Calculated properties

At the PET-OMat-S (machine-learned potential) level, Sc4PN3 (Pm-3m) shows an atomic volume of 13 A^3/atom. According to PET-MAD-S 1.6 (machine-learned potential), YGe2TaO8 (I-4) has an atomic volume of 11 A^3/atom. According to rVV10, Ti2WMoS2Se6 (Pmm2) (-2% biaxial strain in the (010) plane) has an atomic volume of 21 A^3/atom. According to r2SCAN, SrCd3C4N8 (R-3m) has an atomic volume of 14 A^3/atom. At the HISS level, AgCuAsO4 (I-4) (remark: doubtful: it relaxed to a cell whose proportions differ from the given one's by over 8%) shows an atomic volume of 14 A^3/atom. According to r2SCAN, Pt5AgSi (P4/mmm) has an atomic volume of 16 A^3/atom. At the HISS level, Fe8B3C (P422) (remark: doubtful) shows an atomic volume of 10 A^3/atom. Experimentally, Cu (Fm-3m) has a volume of 11.79 Å³/atom (293 K, diffraction). According to LDA+SOC, dhcp Cu has an atomic volume of 11 A^3/atom.